With PBE, we obtain for MgV2O6 [C2/m] (+1.6% uniaxial strain along [100]) (remark: doubtful) a mean electron effective mass of 2.82 electron masses.

Calculations on rhombohedral Pb2ZrTiO6 (PZT 50/50) [R3m, no. 160] (biaxially strained by +0.5% in the (0001) plane) with PBEsol yield a calculated smallest direct gap of 2.697 eV.

Calculations on rhombohedral Mg2TiSnO6 (magnesium titanium tin oxide) [R3, no. 146] with PBEsol yield a density of 4.794 g/cm³, a mean distance to the nearest neighbour of 1.974 Å, a lattice constant a of 5.171 Å, a lattice constant c of 13.96 Å and a mean distance from the Mg site to its 6 nearest neighbours of 2.111 Å.

Calculations on ScAlN2 [P4/mmm] (-0.8% biaxial strain in the (110) plane) with LDA yield a volume of 10 Å³ per atom.

Calculations on rhombohedral SnPbSSe [R3m, no. 160] (biaxially strained by +1% in the (0001) plane) with PBE yield a calculated band gap of 0.0 eV.

With PBE, we obtain for ZnGeN2 [P3m1] a volume of 12 Å³ per atom. When ZnGeN2 (Pna21) is measured, the volume is 11.40 Å³/atom (diffraction).

With PET-OMAD-S (machine-learned potential), we obtain for 2H delafossite copper indium oxide (biaxially strained by -2% in the (0001) plane) an energy relative to the unstrained cell of 6.766 meV/atom and a mean in-plane stress, positive in tension of -3.984 GPa.

With PET-MAD-S 1.6 (machine-learned potential), we obtain for trigonal MoZrCN [P3m1, no. 156] (uniaxial strain ∥ [0001]: -3%) a volume of 12 Å³ per atom.

Calculations on monoclinic Sn3TiS3Se5 [Pm, no. 6] with PBE+D3(BJ) yield a calculated band gap of 0.0 eV.

With PBE, we obtain for Al2B3N4P [Imm2] (+1.12% shear strain between [001] and [100]) a mean distance to the nearest neighbour of 1.754 Å, a shortest distance from B to its first shell of neighbours of 1.670 Å and a longest distance from B to its first shell of neighbours of 1.900 Å.

With HSE06, we obtain for CdTi2SnO6 [R3] a calculated smallest direct gap of 2.854 eV.

Calculations on tetragonal Ba2CaWO6 (barium calcium tungstate) [I4/m, no. 87] with PBEsol yield a static dielectric constant of 26.

With PBEsol, we obtain for monoclinic Y2Ru3Fe3Si4 (yttrium ruthenium iron silicide) [P2/m, no. 10] a volume of 15 Å³ per atom.

Calculations on orthorhombic AlB5N6 [Amm2, no. 38] (external pressure of 4.5 GPa) with PBE+D3(BJ) yield a lattice constant a of 6.060 Å, a lattice constant b of 2.576 Å, a lattice constant c of 13.70 Å, a density of 2.564 g/cm³, a mean distance to the nearest neighbour of 1.468 Å and a shortest distance from N to its first shell of neighbours of 1.371 Å.

Calculations on orthorhombic TiGeSi [F222, no. 22] with PBE yield a density of states within about 0.2 eV of the Fermi level of 0.364 states/eV per atom.

Calculations on hexagonal Ge3Si3N8 [P-6, no. 174] (biaxially strained by +3% in the (0001) plane) with PBE0@PBE yield a calculated band gap of 4.7 eV.